First-principles data

When orthorhombic Pd<sub>3</sub>FeB [Pnma, no. 62] is calculated with r2SCAN meta-GGA, the total magnetic moment per atom is 0.00 μ_B/atom.
In the lab, SrTa2O6 (Pnma) shows a volume of 13.12 Å³/atom (diffraction). When SrTa2O6 [Pbcn] is calculated with r2SCAN+rVV10, the volume per atom is 13.2 Å^3/atom.
We ran DFT (PBE) on cubic MnNa<sub>2</sub>Cl<sub>4</sub> [Fd-3m, no. 227] and found that its total magnetic moment per atom is 0.00 μ_B/atom.
We ran r2SCAN+rVV10 on α-PbMgNa<sub>2</sub> and found that its mass density is 4.14 g/cc, its energy above the convex hull of competing phases is -31 meV atom⁻¹, its crystal binding energy relative to isolated atoms is 2.04 eV per atom and its density of states at the Fermi energy is 0.02 per eV per atom.
When tetragonal TiNa<sub>4</sub>S<sub>4</sub> [P-42<sub>1</sub>c, no. 114] is calculated with HSE06 hybrid DFT, the calculated smallest direct gap is 3.38 eV.
When CaBiO2Cl [P21/m] is calculated with HSE06 hybrid DFT, the calculated bandgap energy is 4.57 eV.
When orthorhombic NiCo<sub>3</sub> [Pnma, no. 62] is calculated with r2SCAN meta-GGA, the mass density is 9.19 g/cc, the energy above the convex hull of competing phases is 40 meV atom⁻¹, the crystal binding energy relative to isolated atoms is 4.69 eV per atom and the density of states at the Fermi energy is 0.99 per eV per atom.
Measurements on K2Te (Fm-3m) find a volume of 46.50 Å³/atom (diffraction). We ran DFT (PBE) on antifluorite potassium telluride and found that its volume per atom is 46.5 Å^3/atom.
We ran r2SCAN meta-GGA on ZrMoP4 [Cm] and found that its heat of formation is -0.70 eV per atom.
We ran r2SCAN+rVV10 on monoclinic MgLuTlS<sub>3</sub> [P2<sub>1</sub>/m, no. 11] and found that its heat of formation is -1.65 eV per atom.
When rhombohedral FeCr<sub>3</sub>Hf<sub>2</sub> [R-3m, no. 166] (no spin) is calculated with DFT (PBE), the shear modulus is 65 GPa and the elastic modulus is 177 GPa.
We ran HSEsol on cubic cesium hexafluorohafnate [Fm-3m, no. 225] and found that its calculated bandgap energy is 9.44 eV.
When hexagonal LuO<sub>2</sub>H [P6<sub>3</sub>/mmc, no. 194] is calculated with DFT (PBE), the mass density is 7.35 g/cc, the energy above the convex hull of competing phases is 75 meV atom⁻¹ and the crystal binding energy relative to isolated atoms is 5.69 eV per atom.
When monoclinic FeCrP<sub>2</sub> [P2<sub>1</sub>/m, no. 11] is calculated with r2SCAN meta-GGA, the mass density is 5.71 g/cc, the energy above the convex hull of competing phases is 71 meV atom⁻¹, the crystal binding energy relative to isolated atoms is 4.17 eV per atom and the density of states at the Fermi energy is 0.38 per eV per atom.
When triclinic NH<sub>4</sub>PBr<sub>4</sub> [P-1, no. 2] is calculated with r2SCAN+D4, the heat of formation is -0.49 eV per atom.
When triclinic CuAgF<sub>3</sub> [P-1, no. 2] is calculated with r2SCAN meta-GGA, the volume per atom is 12.4 Å^3/atom.
When monoclinic Cr<sub>5</sub>KS<sub>8</sub> [C2/m, no. 12] is calculated with r2SCAN meta-GGA, the net magnetic moment per magnetic atom with unconstrained spin directions is 0.00 Bohr magnetons.
When UCo3C [Pm-3m] is calculated with r2SCAN meta-GGA, the volume per atom is 12.4 Å^3/atom.
When trigonal SnHgCs<sub>2</sub> [P3<sub>1</sub>21, no. 152] is calculated with r2SCAN meta-GGA, the mass density is 4.67 g/cc and the crystal binding energy relative to isolated atoms is 1.56 eV per atom.
When tetragonal ordered BiOBr<sub>0.5</sub>Cl<sub>0.5</sub> [P4mm, no. 99] is calculated with r2SCAN+D4, the volume per atom is 19.9 Å^3/atom.
We ran r2SCAN meta-GGA on monoclinic Sn<sub>2</sub>Mn<sub>2</sub>LiS<sub>8</sub> [C2, no. 5] (remark: the magnetic order is undecided) and found that its total magnetic moment per atom is 0.23 μ_B/atom.
We ran r2SCAN+D4 on hexagonal lanthanum fluoride selenide [P6<sub>3</sub>/mmc, no. 194] and found that its heat of formation is -3.37 eV per atom.
As measured, P4S5 (P21/m) has a volume of 23.20 Å³/atom (diffraction). When monoclinic tetraphosphorus pentasulfide [P2<sub>1</sub>, no. 4] is calculated with r2SCAN+D4, the volume per atom is 24.6 Å^3/atom.
When trigonal TiBiSbO<sub>6</sub> [P312, no. 149] is calculated with r2SCAN+rVV10, the total magnetic moment per atom is 0.00 μ_B/atom.